Simulation summary

Within PET-MAD-S 1.6+D3(BJ) (machine-learned potential), ScAl<sub>2</sub>BN<sub>4</sub> (Cm) is found to have a volume of 9 Å³ per atom. KAlF4 (I-4m2) was studied in DFT-PBE, where its mean electronic relative permittivity equals 1.820. ordered Si<sub>0.5</sub>Ge<sub>0.5</sub> (C2/c) (at 1.5 gigapascals) was studied in Tersoff (force field), where its volume equals 21 Å³ per atom. Within rev-vdW-DF2, Ge<sub>2</sub>SbScTe<sub>5</sub> (P3m1) is found to have a hole mass (harmonic mean over directions) of 0.121 m_e. Within DFT (LDA), potassium strontium tin bromide (K<sub>2</sub>SrSnBr<sub>6</sub>) (P4/m) (at 4 gigapascals) is found to have a lattice constant a of 7.422 Å, a lattice constant c of 5.578 Å, a density of 4.128 g/cm³, a mean distance to the nearest neighbour of 2.873 Å and a mean distance from the Sr site to its 6 nearest neighbours of 2.814 Å. hafnium niobium nitride (HfNbN<sub>2</sub>) (C2) was studied in AM05 (remark: doubtful: it includes the strain energy of another functional's geometry), where its formation energy equals -1.5 eV per atom. Within DFT-HSE06, NaCl-type neodymium monotelluride is found to have a largest spin moment on one atom of 3.174 μB. In experiments on it, the ordered moment is 1.1 μB (cubic, for Nd, 4.2 K). Within rSCAN, a freestanding sheet of ordered TiS<sub>1.5</sub>Se<sub>0.5</sub> is found to have a work function of 5.7 eV. Within DFT-r2SCAN, Cs<sub>2</sub>SeBr<sub>6</sub> (cesium hexabromoselenate(IV)) (Fm-3m) is found to have a volume of 36 Å³ per atom. Within PET-OMat-S (machine-learned potential), IrPdGe2 (P21) is found to have a volume of 15 Å³ per atom. CaZrTa2O8 (C2) (-1.5% biaxial strain in the (100) plane) was studied in DFT-PBEsol, where its volume equals 11 Å³ per atom. Mo<sub>3</sub>Nb<sub>3</sub>CN<sub>5</sub> (P4mm) was studied in rev-vdW-DF2, where its density of states within about 0.4 eV of the Fermi level equals 0.448 states/eV per atom. Within DFT-r2SCAN, GaF3 (R-3c) is found to have a lattice constant a of 4.927 Å and a density of 4.563 g/cm³. In experiments on it, a = 5.012, c = 12.99 Å (293 K, diffraction) and the density is 4.47 g/cm³ (trigonal, heated in F2 at 630 C). InAlAsP (P3m1) was studied in DFT (LDA), where its formation energy equals -0.4 eV per atom. Within PET-OMat-S (machine-learned potential), ordered Mg<sub>0.375</sub>Zn<sub>0.625</sub>Se<sub>0.25</sub>Te<sub>0.75</sub> (R3m) is found to have a volume of 30 Å³ per atom. Within PET-OMAD-S (machine-learned potential), Al2PN (P-4m2) (remark: without LO-TO splitting) is found to have a highest zone-center phonon frequency of 534 cm⁻¹. cubic CsPbF3 (Pm-3m) (-1% biaxial strain in the (001) plane) was studied in MACE-MPA-0 (machine-learned potential), where its lowest optical phonon at the zone centre (negative if imaginary) equals -43.91 cm⁻¹. ordered Zn<sub>0.5</sub>Mg<sub>0.5</sub>GaGe (P3m1) was studied in PET-OMat-S (machine-learned potential) (remark: without LO-TO splitting), where its highest zone-center phonon frequency equals 189 cm⁻¹. Within DFT-PBE, barium strontium hafnium oxide (BaSr<sub>2</sub>Hf<sub>3</sub>O<sub>9</sub>) (P-3m1) (remark: doubtful: it includes the strain energy of another functional's geometry) is found to have a formation energy of -3.4 eV per atom. Within DFT (LDA), In<sub>5</sub>SbSe<sub>2</sub>Te<sub>7</sub> (P3m1) is found to have a volume of 28 Å³ per atom. Within DFT-r2SCAN, lead zirconium tin oxide (Pb<sub>3</sub>ZrSn<sub>2</sub>O<sub>9</sub>) (P4mm) (remark: doubtful: it includes the strain energy of another functional's geometry) is found to have a formation energy of -2.0 eV per atom. Within DFT-PBE, galena (lead sulphide) (at 2 gigapascals) is found to have a hole mass (harmonic mean over directions) of 0.117 m_e. When PbS (Fm-3m) at ambient pressure is measured, the hole mass is 0.1 m_e (approximate). Within RPBE, rubidium silver copper bromide (RbAgCuBr<sub>4</sub>) (P4<sub>2</sub>/mmc) ((100)-plane biaxial strain: -1%) (remark: doubtful) is found to have a density of states within about 0.4 eV of the Fermi level of 0.305 states/eV per atom. Within DFT (LDA), C54 titanium disilicide (Fddd) ((001)-plane biaxial strain: -1%) is found to have a volume of 13 Å³ per atom. In the lab, unstrained TiSi2 (Fddd) shows a volume of 14.14 Å³/atom (diffraction).